compound; space group; system; theory; remark; result; expt.
HfNbTi₂O₈; Pmmm; -; GGA-PBEsol; -; volume 11.2 Å³ per atom; -
InBi; P4/nmm; -; PET-OMat-S (machine-learned potential); -; volume 31.4 Å³ per atom; volume 29.88 Å³/atom (diffraction)
TiSnS₂Se₂; Pm; with the lattice vectors of ZrSnS₂Se₂; LDA; -; density of states within about 0.2 eV of the Fermi level 0.302 states/eV per atom; -
MnNi₂Si; P4/mmm; -; GGA-PBEsol; doubtful: the average over energy may be far from the value at the Fermi level itself, and can even change the other way; density of states within about 0.4 eV of the Fermi level 0.676 states/eV per atom; -
In2GeSnO7; Cm; -; GGA-PBE; doubtful; hole mass (harmonic mean over directions) 4.410 m_e; -
Sn₂GeSiO₆; R3; -; GGA-PBE; -; calculated smallest direct gap 3.071 eV; -
Ba2ScTaO6; Pmm2; +1.5% uniaxial strain along [100]; rSCAN; -; calculated band gap 1.65 eV; unstrained Ba2ScTaO6 (Fm-3m): band gap 4.66 eV (powder, diffuse reflectance)
ordered Ge₁.₅Si₁.₅N₄; Pm; -; GGA-PBEsol; -; hole mass (harmonic mean over directions) 1.281 m_e; -
rock salt TbN; -; ε_[111] = +0.8%, uniaxial; GGA-PBEsol; -; "mean Fermi velocity 0.666 10⁵ m/s; largest spin moment on one atom 6.018 μB"; unstrained TbN (rock salt, Fm-3m): ordered moment 7 μB (for Tb)
ordered In₀.₂₅Sc₀.₇₅N; P4/mmm; -; PET-OMat-S (machine-learned potential); -; "shear modulus (Hill average) 124.7 GPa; Young's modulus (Hill average) 304.6 GPa; elastic constant C11 376.9 GPa; elastic constant C12 68.18 GPa; elastic constant C13 112.4 GPa; elastic constant C33 302.2 GPa"; -
MoNbS₃Se; P-6m2; -; PBE+D3(BJ); -; volume 18.6 Å³ per atom; -
LaReSbBi; I4/mmm; -; MACE-MPA-0 (machine-learned potential); -; volume 26.9 Å³ per atom; -
W₂MoReTe₈; Pm; -; PBE+D3(BJ); -; formation energy -0.10 eV per atom; -
AlScGa₆N₈; C2/m; -; GFN1-xTB (tight binding); -; volume 10.5 Å³ per atom; -
Mg3CdHgSSe4; Pm; +1.2% biaxial strain in the (001) plane; MACE-MPA-0 (machine-learned potential); -; volume 28.1 Å³ per atom; -
ZrSe₂; P4₂/nmc; -; r²SCAN; doubtful; "mean electronic relative permittivity 14.85; long-wavelength refractive index (mean over directions) 3.853"; -
tetragonal perovskite SrHfO₃; -; -; GW (G0W0@PBEsol); -; calculated band gap 5.83 eV; SrHfO3 (cubic perovskite, Pm-3m): band gap 6.1 eV
NiAuSn2; P-3m1; -; r²SCAN; -; volume 19.5 Å³ per atom; -
TiCr₂NbO₈; Cmmm; -; LDA; -; net magnetic moment 0.42 μB per atom; -
ordered Sn₀.₂₅Ge₀.₇₅C; R-3m; -; r²SCAN; -; energy relative to the Pm order 24.86 meV/atom; -
AuAlSSe; Cc; with the lattice vectors of AgAlSSe; GGA-PBEsol; -; hole mass (harmonic mean over directions) 0.592 m_e; -
Pt₃Ni₃Ge₂Si; Pm; -1.5% equibiaxial strain in (001); GGA-PBEsol; -; "longest distance from Ge to its first shell of neighbours 2.793 Å; strain normal to the (001) plane 1.946 %"; -
zinc blende GaBi; -; ε_[110] = +0.5%, uniaxial; GGA-PBEsol; -; "density 7.296 g/cm³; mean distance to the nearest neighbour 2.740 Å; shortest distance from Bi to its first shell of neighbours 2.740 Å; longest distance from Bi to its first shell of neighbours 2.743 Å; mean transverse strain -0.147 %"; -
BaSrTi₂O₆; Amm2; +1% (010) biaxial strain, out-of-plane dimension fixed; rev-vdW-DF2; -; hole mass (harmonic mean over directions) 1.164 m_e; -
HfNb₇N₈; P2/m; -; PET-OMat-S (machine-learned potential); without LO-TO splitting; highest zone-center phonon frequency 596 cm⁻¹; -
SnZnO2; P4mm; -; PBE+D3(BJ); -; lowest optical phonon at the zone centre (negative if imaginary) 154.8 cm⁻¹; -
TaWCo₆; P-6m2; +1.5% equibiaxial strain in (0001); LDA; -; volume 11.3 Å³ per atom; -
zinc blende ZnSe; -; -1% equibiaxial strain in (111); GGA-PBE; -; volume 23.3 Å³ per atom; unstrained ZnSe (F-43m): volume 22.55 Å³/atom (diffraction)
Li₂NbSe₂; P-4m2; with the lattice vectors of Li₂CrSe₂; GGA-PBEsol; without LO-TO splitting; highest zone-center phonon frequency 406 cm⁻¹; -
InAlPSb; Pmm2; -; r²SCAN; without LO-TO splitting; highest zone-center phonon frequency 365 cm⁻¹; -
Nb5N6; P63/mcm; -; r²SCAN; -; formation energy -1.34 eV per atom; -
YNbO₄; P2/c; +1.5% equibiaxial strain in (010); r²SCAN; -; calculated band gap 3.75 eV; unstrained YNbO4 (monoclinic fergusonite, C2/c): band gap 4.56 eV (powder, 300 K, diffuse reflectance)